Simulation summary

crystal	symmetry	experiment	method	volume [Å³/atom]
CoNi3Si8	C2/m, No. 12	-	LDA	12.6
BN	F-43m	volume = 5.91 Å³/atom (diffraction)	LDA	5.7